DFT results

Task: estimate the r2SCAN result for Cd<sub>2</sub>HgZnS<sub>4</sub> (Pm) (biaxially strained by -1.5% in the (001) plane).
Answer: average volume per atom 24 A^3/atom

Q: What does HSE06 give for Bi2O2Se (I4/mmm) (-0.75% uniaxial strain along [100])?
A: The average volume per atom is 18 A^3/atom.
Experimentally, unstrained Bi2O2Se (I4/mmm) has a volume of 18.49 Å³/atom (diffraction).

Task: estimate the vdW-DF2 result for LaBi (Fm-3m).
Answer: average volume per atom 40 A^3/atom

Task: estimate the PET-OMat-S (machine-learned potential) result for LaMnAl<sub>4</sub> (Pmma).
Answer: average volume per atom 19 A^3/atom

Task: estimate the PBEsol result for Sn4C2TeSe (P-6m2) (at 3 GPa).
Answer: average volume per atom 19 A^3/atom

Q: What does HSE06 give for In<sub>3</sub>GaAl<sub>2</sub>As<sub>6</sub> (Cm) (biaxially strained by +1.2% in the (001) plane)?
A: The average volume per atom is 26 A^3/atom.

Q: What does r2SCAN give for CuInSnTeSe<sub>3</sub> (P1) (uniaxial strain ε = +2.4% along [010])?
A: The average volume per atom is 29 A^3/atom.

Task: estimate the PET-MAD-S 1.6 (machine-learned potential) result for Y<sub>4</sub>SiGeS<sub>2</sub> (Cmmm).
Answer: average volume per atom 24 A^3/atom

Task: estimate the PET-OMat-S (machine-learned potential) result for NbRh<sub>2</sub>Co (Ama2).
Answer: average volume per atom 14 A^3/atom

Task: estimate the SevenNet-0+D3(BJ) (machine-learned potential) result for GeH<sub>2</sub>ClI (Pna2<sub>1</sub>).
Answer: average volume per atom 26 A^3/atom

Task: estimate the PET-OMat-S (machine-learned potential) result for In<sub>6</sub>P<sub>3</sub>AsSb<sub>2</sub> (P3m1) (uniaxial strain ε = +1% along [0001]).
Answer: average volume per atom 30 A^3/atom

Q: What does PBEsol give for Nb<sub>3</sub>Rh (Cmcm)?
A: The average volume per atom is 16 A^3/atom.
Experimentally, Nb3Rh (Pm-3n) has a volume of 16.73 Å³/atom (diffraction).

Task: estimate the PBEsol result for IrCo5Pt2 (Amm2).
Answer: average volume per atom 12 A^3/atom

Q: What does PBEsol give for Mn5B2 (C2/c) (+3% uniaxial strain along [010])?
A: The average volume per atom is 9 A^3/atom.

Q: What does HSE06 give for TaCu<sub>3</sub>Al (Cmcm)?
A: The average volume per atom is 14 A^3/atom.

Task: estimate the HSE06 result for Na<sub>4</sub>GaCl<sub>5</sub> (C2/m) (biaxially strained by +1% in the (001) plane).
Answer: average volume per atom 24 A^3/atom

Q: What does LC-ωPBE give for NaCrS2 (P-3m1)?
A: The average volume per atom is 18 A^3/atom.
As measured, NaCrS2 (R-3m) has a volume of 17.77 Å³/atom (300 K, diffraction).

Q: What does r2SCAN give for MgCd2ZnS4 (P-42m)?
A: The average volume per atom is 23 A^3/atom.

Task: estimate the PBEsol result for Ag<sub>3</sub>CuRu<sub>2</sub> (Amm2) (biaxially strained by +0.75% in the (001) plane).
Answer: average volume per atom 15 A^3/atom

Q: What does PBEsol give for SnCd3SeTe3 (Amm2)?
A: The average volume per atom is 31 A^3/atom.

Task: estimate the r2SCAN result for Bi<sub>2</sub>Si<sub>3</sub>O<sub>9</sub> (P6<sub>3</sub>/m).
Answer: average volume per atom 14 A^3/atom

Task: estimate the r2SCAN result for anticotunnite Li<sub>2</sub>O (biaxially strained by -3% in the (100) plane).
Answer: average volume per atom 7 A^3/atom
When unstrained Li2O (Fm-3m) is measured, the volume is 8.19 Å³/atom (diffraction).

Task: estimate the AM05 result for AgAuNiSn (P3m1) (at 10 GPa).
Answer: average volume per atom 16 A^3/atom

Task: estimate the HSEsol result for Cs4Au2PBi (Amm2).
Answer: average volume per atom 38 A^3/atom

Q: What does SOGGA give for CoIn4Cu5 (P3m1)?
A: The average volume per atom is 16 A^3/atom.

Task: estimate the r2SCAN result for chalcopyrite AgGaS<sub>2</sub> (biaxially strained by -0.8% in the (100) plane).
Answer: average volume per atom 21 A^3/atom
In the lab, unstrained AgGaS2 (I-42d) shows a volume of 21.15 Å³/atom (diffraction).

Task: estimate the vdW-DF-C09 result for HfAu<sub>4</sub>Zn (F-43m).
Answer: average volume per atom 18 A^3/atom

Task: estimate the PBEsol result for SrY<sub>3</sub>Mg<sub>4</sub> (P4/mmm).
Answer: average volume per atom 28 A^3/atom

Task: estimate the PET-OMat-S (machine-learned potential) result for MgGa6Al (P4/mmm) (at 5 GPa).
Answer: average volume per atom 17 A^3/atom

Task: estimate the PBEsol result for Hf2ScN (P63/mmc) (+3% biaxial strain in the (10-10) plane).
Answer: average volume per atom 18 A^3/atom

Q: What does TM give for CsBiS<sub>2</sub> (R3m)?
A: The average volume per atom is 30 A^3/atom.

Q: What does PET-MAD-S 1.6 (machine-learned potential) give for NbV7B8 (C2)?
A: The average volume per atom is 9 A^3/atom.